First-principles data

rhombohedral Na₂CdSnCl₆ (R3) was studied in r2SCAN+SOC, where its atomic volume equals 26.2 Å³/atom.

Within hybrid DFT (HSE06), tetragonal BaCa₂Y (P4/mmm) is found to have an atomic volume of 45.1 Å³/atom.

rhombohedral K₂BaMoWO₈ (R3m) was studied in hybrid DFT (HSE06), where its atomic volume equals 17.7 Å³/atom.

Within HSE12s, monoclinic Na₂BiInTe₄ (P2/m) is found to have an atomic volume of 31.5 Å³/atom.

Sc3Zn2In (P4/mmm) was studied in DFT (r2SCAN), where its atomic volume equals 19.7 Å³/atom.

Within optPBE-vdW, Ba2PoTe (P4/mmm) is found to have an atomic volume of 45.6 Å³/atom.

Within DFT (LDA), rhombohedral In₃Ga₂AsSb₄ (R3m) is found to have an atomic volume of 30.1 Å³/atom.

InAlBAs3 (P3m1) was studied in MS0, where its atomic volume equals 21.6 Å³/atom.

V4LiCuC2 (P-6m2) was studied in WC, where its atomic volume equals 12.1 Å³/atom.

cubic Ba₂GaNbO₆ (Fm3̄m) was studied in DFT-PBEsol, where its atomic volume equals 12.9 Å³/atom.

Within GFN1-xTB (tight binding), orthorhombic Si₂CN₄ (Aea2) (-0.5% biaxial strain in the (001) plane) is found to have an atomic volume of 14.2 Å³/atom.

In experiments on TiSe2 (P-3m1), the volume is 21.60 Å³/atom (diffraction). Within GFN1-xTB (tight binding), monoclinic TiSe₂ (P2₁/c) is found to have an atomic volume of 19.6 Å³/atom.

Within HSEsol, tetragonal Ca₂AgGa (P4/mmm) is found to have an atomic volume of 24.4 Å³/atom.

Measurements on unstrained GeO2 (P42/mnm) find a volume of 9.26 Å³/atom (diffraction). Within DFT (r2SCAN), α-cristobalite GeO₂ (-0.5% biaxial strain in the (100) plane) is found to have an atomic volume of 14.6 Å³/atom.

Cs4Ba3SrAs2Sb2 (Fmm2) was studied in PET-OMAD-S+D3(BJ) (machine-learned potential), where its atomic volume equals 43.0 Å³/atom.

As measured, SiO2 (P3121) has a volume of 12.58 Å³/atom (diffraction). SiO2 (C2/m) was studied in hybrid DFT (HSE06), where its atomic volume equals 8.1 Å³/atom.

Within SevenNet-0 (machine-learned potential), orthorhombic RuWCN (Amm2) is found to have an atomic volume of 10.8 Å³/atom.

Within DFT (r2SCAN), orthorhombic BaMgAu₂Sn (F222) is found to have an atomic volume of 25.6 Å³/atom.

Within hybrid DFT (HSE06), rhombohedral TlVF₆ (R3̄m) is found to have an atomic volume of 16.9 Å³/atom.

Within DFT (r2SCAN), monoclinic Na₂MgSnTe₄ (P2/m) is found to have an atomic volume of 29.8 Å³/atom.

Within r2SCAN+rVV10, RhAl3 (P63/mmc) is found to have an atomic volume of 15.1 Å³/atom.

cubic W₃Ag (Pm3̄m) was studied in DFT-PBEsol, where its atomic volume equals 15.6 Å³/atom.

cubic La₃YO (Pm3̄m) was studied in r2SCAN+SOC, where its atomic volume equals 28.0 Å³/atom.

Within HISS, orthorhombic Fe₂Pt (Cmmm) (remark: doubtful: it relaxed to a cell whose proportions differ from the given one's by over 8%) is found to have an atomic volume of 14.4 Å³/atom.

Within rev-vdW-DF2, BaGaAlSe4 (P4/nbm) is found to have an atomic volume of 29.6 Å³/atom.

monoclinic Mo₃S₅Te (Cm) was studied in rev-vdW-DF2, where its atomic volume equals 19.7 Å³/atom.

orthorhombic MgCd₂S₂Se (Imm2) (at 1 GPa) was studied in PET-MAD-S 1.6+D3(BJ) (machine-learned potential), where its atomic volume equals 24.7 Å³/atom.

Within DFT (LDA), orthorhombic MgYGaSn (Pmmm) is found to have an atomic volume of 21.2 Å³/atom.

tetragonal ZnPd₅Al₄ (P4/mmm) was studied in DFT (r2SCAN), where its atomic volume equals 14.2 Å³/atom.

Within SevenNet-l3i5 (machine-learned potential), tetragonal Mg₅S₄Te (I4̄) is found to have an atomic volume of 24.9 Å³/atom.

Within DFT (r2SCAN), monoclinic Y₅InN₆ (P2/m) is found to have an atomic volume of 14.3 Å³/atom.

Within DFT-PBEsol, monoclinic Cs₂Ac₂SeS₃ (Pm) is found to have an atomic volume of 34.7 Å³/atom.